At the DFT-LDA level, ScGeSbTe4 (space group Cmme) (-0.8% biaxial strain in the (001) plane) shows an E(ε) − E(0) of 1.045 meV atom⁻¹ and an average in-plane stress (tensile positive) of -0.741 GPa.
At the PET-MAD-S 1.6 (machine-learned potential) level, GaAlN2 (space group P3m1) (P3m1 order with 33% unlike pairs) shows a cell volume per atom of 10.9 Å^3/atom.
According to GGA-PBE, RbLiTa2O6 (space group R32) has an average electron effective mass of 0.47 m₀.
At the mBJ level, MgInAlO4 (space group R3m) (+0.5% uniaxial strain along [0001]) shows a calculated minimum direct energy gap of 4.794 eV.
At the RPBE level, a 2D sheet of Ge2TeSe (remark: doubtful) shows an ionization energy of 4.23 eV.
At the GGA-PBEsol level, GeSb2O6 (space group P-31m) shows a formation energy of -1.38 eV/atom.
At the GGA-PBE level, MnFeNi6 (space group P4/mmm) (+3.6% uniaxial strain along [001]) shows a near-Fermi-level density of states (DOS, window half-width ≈ 0.2 eV) of 0.743 states/eV per atom, a spin polarization P close to the Fermi level of -43.76 %, a largest local magnetic moment (spin contribution) of 3.355 μ_B, an E(ε) − E(0) of 7.382 meV atom⁻¹ and a tension-positive uniaxial stress of 5.974 GPa.
At the r2SCAN meta-GGA level, GaBP2 (space group P-4m2) shows a bulk modulus B of 118 GPa.
At the EAM (force field) level, W4Mo3 (space group C2/m) (+1.5% uniaxial strain along [001]) shows a cell volume per atom of 16.0 Å^3/atom.
According to GGA-PBE, HfTi3O8 (space group P3m1) (remark: doubtful) has a cell volume per atom of 26.1 Å^3/atom.
According to HSE06 hybrid DFT, a 2D sheet of BaSnO2 (remark: doubtful) has an ionization energy of 4.70 eV.
At the PET-MAD-S 1.6 (machine-learned potential) level, MgCuSe2 (space group P3m1) (remark: without LO-TO splitting) shows an ω_max(Γ) of 292 cm-1.
At the GGA-PBEsol level, LiZn2O3 (space group C2/c) shows a cell volume per atom of 9.1 Å^3/atom.
According to r2SCAN meta-GGA, Fe4Co (space group R-3m) has a magnetization M of 2.48 μ_B/atom.
At the GGA-PBEsol level, MgZnO2 (space group P3m1) (-0.75% biaxial strain in the (0001) plane) shows a calculated bandgap energy of 1.70 eV. Measurements on Mg0.5Zn0.5O (alloy) find a band gap of 4.5 eV (film).
According to GGA-PBE, low quartz (silica) has a calculated minimum direct energy gap of 5.968 eV. In the lab, SiO2 (P42/mnm) shows an optical gap of 8.75 eV (single crystal, 290 K, optical absorption threshold).